{"compound": "KHfO3", "space_group": "C2/m, No. 12", "method": "HSE06 hybrid DFT", "remark": "without LO-TO splitting", "ω_max(Γ) [cm⁻¹]": 1021}
{"compound": "TaNbPt2Au8", "space_group": "C2/m, No. 12", "method": "DFT (PBEsol)", "remark": "without LO-TO splitting", "ω_max(Γ) [cm⁻¹]": 196}
{"compound": "Hf5Ni", "space_group": "P4/mmm", "system": "on the lattice of Hf5Pd", "method": "DFT (PBEsol)", "remark": "without LO-TO splitting", "ω_max(Γ) [cm⁻¹]": 137}
{"compound": "Mg3AlB8", "space_group": "P6/mmm, No. 191", "method": "MACE-MPA-0 (machine-learned potential)", "remark": "without LO-TO splitting", "ω_max(Γ) [cm⁻¹]": 715}
{"compound": "BiTeF", "space_group": "P3m1, No. 156", "system": "uniaxial ε_[11-20] = +1.6%, ε⊥ = 0", "method": "SevenNet-0+D3(BJ) (machine-learned potential)", "remark": "doubtful: it relaxed to a cell whose proportions differ from the given one's by over 8%; without LO-TO splitting", "ω_max(Γ) [cm⁻¹]": 168}
{"compound": "MoSi2-type AlAu2", "space_group": "I4/mmm", "method": "HSE06 hybrid DFT", "remark": "without LO-TO splitting", "ω_max(Γ) [cm⁻¹]": 198}
{"compound": "Cs3TaS2Se2", "space_group": "Fmm2, No. 42", "system": "under biaxial strain of +2% in the (001) plane", "method": "DFT (PBEsol)", "remark": "without LO-TO splitting", "ω_max(Γ) [cm⁻¹]": 427}
{"compound": "BAsO4", "space_group": "F-43m, No. 216", "method": "DFT (PBEsol)", "remark": "without LO-TO splitting", "ω_max(Γ) [cm⁻¹]": 1189}
{"compound": "MgAl2O4", "space_group": "Cmcm, No. 63", "system": "uniaxial ε_[001] = +1%, ε⊥ = 0", "lab value": "unstrained MgAl2O4 (cubic spinel, Fd-3m): highest zone-centre phonon = 768 cm⁻¹ (single crystal, confocal Raman)", "method": "DFT (PBEsol)", "remark": "without LO-TO splitting", "ω_max(Γ) [cm⁻¹]": 768}
{"compound": "Y8Si5C", "space_group": "I-4", "system": "+2.4% biaxial strain in the (001) plane", "method": "DFT (PBEsol)", "remark": "without LO-TO splitting", "ω_max(Γ) [cm⁻¹]": 329}
{"compound": "Ga2Al2NSb3", "space_group": "R3m, No. 160", "method": "PET-OMat-S (machine-learned potential)", "remark": "without LO-TO splitting", "ω_max(Γ) [cm⁻¹]": 676}
{"compound": "KSe", "space_group": "P6_3/mmc, No. 194", "system": "in the KTe lattice", "method": "Hartree-Fock", "remark": "without LO-TO splitting", "ω_max(Γ) [cm⁻¹]": 273}
{"compound": "Ti2HgCl4", "space_group": "C2/m, No. 12", "system": "at 2 gigapascals", "method": "rVV10", "remark": "without LO-TO splitting", "ω_max(Γ) [cm⁻¹]": 386}
{"compound": "SrLuSb", "space_group": "I4/mmm", "method": "r2SCAN meta-GGA", "remark": "without LO-TO splitting", "ω_max(Γ) [cm⁻¹]": 129}
{"compound": "BaO2", "space_group": "Cmcm, No. 63", "lab value": "BaO2 (I4/mmm): highest zone-centre phonon = 843 cm⁻¹ (powder, Raman)", "method": "r2SCAN meta-GGA", "remark": "without LO-TO splitting", "ω_max(Γ) [cm⁻¹]": 885}
{"compound": "LaAgSi", "space_group": "I4_1md, No. 109", "system": "under biaxial strain of -2.4% in the (001) plane", "method": "PET-MAD-S 1.6 (machine-learned potential)", "remark": "without LO-TO splitting", "ω_max(Γ) [cm⁻¹]": 295}